DFT results

rock-salt indium nitride (Fm3̄m, No. 225) (-2.4% equibiaxial strain in (001)) was studied in r2SCAN, where its volume per atom equals 12.3 Å³ per atom. Measurements on unstrained InN (P63mc) find a volume of 15.39 Å³/atom (diffraction).